First-principles data

Task: estimate the PBEsol+DMFT result for tetragonal Sc3Ni2Zn intermetallic [P4/mmm].
Answer: maximum PM-phase persistent d-shell moment 0.067 Bohr magnetons, largest instantaneous d-shell magnetic moment 1.014 Bohr magnetons and ratio of the quasiparticle effective mass to the band mass 1.106

In experiments on Ba2ZrO4 (I4/mmm), the volume is 17.16 Å³/atom (diffraction).
Q: What does PET-OMAD-S (machine-learned potential) give for K2NiF4-type Ba2ZrO4?
A: The volume per atom is 16.6 Å³ per atom.

Task: estimate the rev-vdW-DF2 result for tetragonal TiCu2Al2 intermetallic [I4/mmm].
Answer: volume per atom 14.3 Å³ per atom

Task: estimate the HSE06 result for monoclinic copper cadmium gallium sulfide (CuCdGaS3) [Cm].
Answer: formation energy per atom -0.73 eV/atom

Q: What does LDA give for tetragonal Fr2K2OBrCl [I4mm]?
A: The formation energy per atom is -1.72 eV/atom.

Task: estimate the r2SCAN result for GdVO4 [P4/nbm].
Answer: magnetic moment 1.17 μB/atom

Task: estimate the HSE06 result for antiperovskite Ni3ZnC (-0.8% equibiaxial strain in (001)).
Answer: volume per atom 10.3 Å³ per atom

Q: What does r2SCAN give for tetragonal KHCl2 [I4/mcm]?
A: The static dielectric constant κ is 8.4.

Q: What does r²SCAN+D3(BJ) give for KAgZnSeS [P-1]?
A: The mean electronic dielectric constant ε_∞ is 4.787 and the directionally averaged long-wavelength refractive index is 2.188.

Task: estimate the r2SCAN result for tetragonal Ag2In5Al intermetallic [I4/mmm].
Answer: ρ_calc 7.635 g cm⁻³, average nearest-neighbor distance 3.137 Å, a-axis lattice constant 6.387 Å, unit-cell edge length c 8.710 Å and avg. NN distance at the In site (12 neighbors) 3.156 Å

Task: estimate the PBEsol result for rhombohedral silver magnesium mercury fluoride (Ag2MgHgF6) [R3] (keeping the Na2MgHgF6 lattice) (remark: without LO-TO splitting).
Answer: highest optical phonon frequency at Γ 485 1/cm

Task: estimate the rVV10 result for tetragonal silver indium tin antimonide (Ag2In2SnSb) [P-4m2].
Answer: DOS within ~0.2 eV of E_F 0.419 states/eV per atom

Task: estimate the SevenNet-l3i5 (machine-learned potential) result for rhombohedral cesium potassium platinum hydride (CsKPtH2) [R3m].
Answer: isotropic shear modulus μ (Hill approximation) 4.77 GPa, Hill-averaged Young's modulus 12.84 GPa, c11 16.81 GPa, c12 9.05 GPa, c13 11.34 GPa and c33 38.71 GPa

Q: What does PBEsol give for cubic ZrAgZn2 intermetallic [Fm-3m]?
A: The room-temperature resistivity is 26.4 uOhm cm.

Q: What does r²SCAN+SOC give for CdHfAs2 [R-3m]?
A: The volume per atom is 21.8 Å³ per atom.

Q: What does MS0 give for tetragonal copper scandium gallium sulfide (Cu2ScGaS4) [I-4]?
A: The volume per atom is 19.9 Å³ per atom.